First-principles data

Formula & Space group & Case & Theory & Remark & Result & experimental value \\
\hline
NbAs & I41md & - & MACE-MPA-0+D3(BJ) (machine-learned potential) & - & single-crystal elastic constant C44 104.1 GPa; polycrystalline Poisson's ratio ν (Hill average) 0.303; polycrystalline longitudinal sound velocity 6.787 km/s; polycrystalline transverse sound velocity 3.606 km/s; θ$_D$ from the mean sound velocity 467.2 K & Debye temperature = 450 K (Weyl semimetal phase, single crystal, calorimetric, thermal relaxation calorimetry) \\
Cr3Fe3Ga2C2 & P-4m2 & - & MACE-MPA-0 (machine-learned potential) & - & single-crystal elastic constant C44 68.67 GPa & - \\
alpha-LiAlO$_2$ & R$\bar{3}$m, no. 166 & - & rigid-ion Morse (force field) & - & single-crystal elastic constant C44 77.45 GPa; polycrystalline Poisson's ratio ν (Hill average) 0.261; polycrystalline longitudinal sound velocity 9.775 km/s; polycrystalline transverse sound velocity 5.561 km/s; θ$_D$ from the mean sound velocity 922.4 K & LiAlO2 (phase not stated): Debye temperature = 676 K (calorimetric, low-temperature heat capacity) \\
NbCo6Ge6 & P6/mmm & - & MACE-MPA-0 (machine-learned potential) & - & single-crystal elastic constant C44 60.83 GPa; polycrystalline Poisson's ratio ν (Hill average) 0.309; polycrystalline longitudinal sound velocity 5.704 km/s; polycrystalline transverse sound velocity 2.996 km/s; θ$_D$ from the mean sound velocity 422.8 K & - \\
Rh & - & - & LDA & - & single-crystal elastic constant C44 223.2 GPa; polycrystalline Poisson's ratio ν (Hill average) 0.259; polycrystalline longitudinal sound velocity 6.625 km/s; polycrystalline transverse sound velocity 3.780 km/s; θ$_D$ from the mean sound velocity 528.3 K & C44 = 184 GPa (fcc, 300 K), Poisson's ratio = 0.26 (fcc, 298 K, annealed), longitudinal speed of sound = 6190 m/s, transverse speed of sound = 3470 m/s, Debye temperature = 512 K (compiled low-temperature limit) \\
WReO$_6$ & P4/mmm, no. 123 & - & PET-OMat-S (machine-learned potential) & - & single-crystal elastic constant C44 83.94 GPa & - \\
CaZnO$_2$ & P$\bar{4}$m2, no. 115 & - & rigid-ion Morse (force field) & doubtful: it relaxed to a cell whose proportions differ from the given one's by over 8% & single-crystal elastic constant C44 8.19 GPa; polycrystalline Poisson's ratio ν (Hill average) 0.442; polycrystalline longitudinal sound velocity 5.602 km/s; polycrystalline transverse sound velocity 1.800 km/s; θ$_D$ from the mean sound velocity 249.3 K & - \\
RuAl2 & I4/mmm & - & PBE & - & single-crystal elastic constant C44 165.8 GPa; polycrystalline Poisson's ratio ν (Hill average) 0.205; polycrystalline longitudinal sound velocity 7.323 km/s; polycrystalline transverse sound velocity 4.460 km/s; θ$_D$ from the mean sound velocity 608.9 K & RuAl2 (orthorhombic TiSi2 type, Fddd): Debye temperature = 520 K (ceramic, from elastic constants, ultrasonic pulse echo) \\
GeNiSi & F$\bar{4}$3m, no. 216 & - & PBEsol & - & single-crystal elastic constant C44 50.39 GPa; polycrystalline Poisson's ratio ν (Hill average) 0.363; polycrystalline longitudinal sound velocity 5.564 km/s; polycrystalline transverse sound velocity 2.579 km/s; θ$_D$ from the mean sound velocity 357.5 K & - \\
Ta3Co3Ge2Si & P-6 & - & MACE-MPA-0 (machine-learned potential) & - & single-crystal elastic constant C44 127.7 GPa & - \\
Ba-I & - & - & r2SCAN & - & single-crystal elastic constant C44 9.36 GPa; polycrystalline Poisson's ratio ν (Hill average) 0.213; polycrystalline longitudinal sound velocity 2.193 km/s; polycrystalline transverse sound velocity 1.325 km/s; θ$_D$ from the mean sound velocity 108.4 K & C44 = 9.5 GPa (300 K, inelastic neutron scattering), Poisson's ratio = 0.28 (A2, 298 K), longitudinal speed of sound = 2080 m/s, or 2.08 km/s (bcc, 293 K), transverse speed of sound = 1.28 km/s, Debye temperature = 110 K (low temperature) \\
LiMgAs & P4/nmm & on the lattice of LiMgSb & PBEsol & - & single-crystal elastic constant C44 3.80 GPa & - \\
ScRuAl2O6 & R3 & - & PET-OMat-S (machine-learned potential) & - & single-crystal elastic constant C44 81.10 GPa; polycrystalline Poisson's ratio ν (Hill average) 0.317; polycrystalline longitudinal sound velocity 7.841 km/s; polycrystalline transverse sound velocity 4.058 km/s; θ$_D$ from the mean sound velocity 627.0 K & - \\
CdHgZn$_2$S$_4$ & P3m1, no. 156 & - & PET-OMat-S (machine-learned potential) & - & single-crystal elastic constant C44 20.40 GPa & - \\
Mg$_5$S$_4$Se & R3m, no. 160 & - & MACE-MPA-0 (machine-learned potential) & - & single-crystal elastic constant C44 15.70 GPa & - \\
MgCd$_2$Zn$_2$S$_5$ & R3m, no. 160 & - & PET-OMat-S (machine-learned potential) & - & single-crystal elastic constant C44 19.71 GPa; polycrystalline Poisson's ratio ν (Hill average) 0.328; polycrystalline longitudinal sound velocity 4.756 km/s; polycrystalline transverse sound velocity 2.405 km/s; θ$_D$ from the mean sound velocity 281.9 K & - \\